Tl2PbHfSe4 (C2/c): calculated and measured properties

Volume: calculated: r2SCAN+rVV10 27.96 Å³/atom; r2SCAN 28.66 Å³/atom | lab: 27.82 Å³/atom (296 K, diffraction)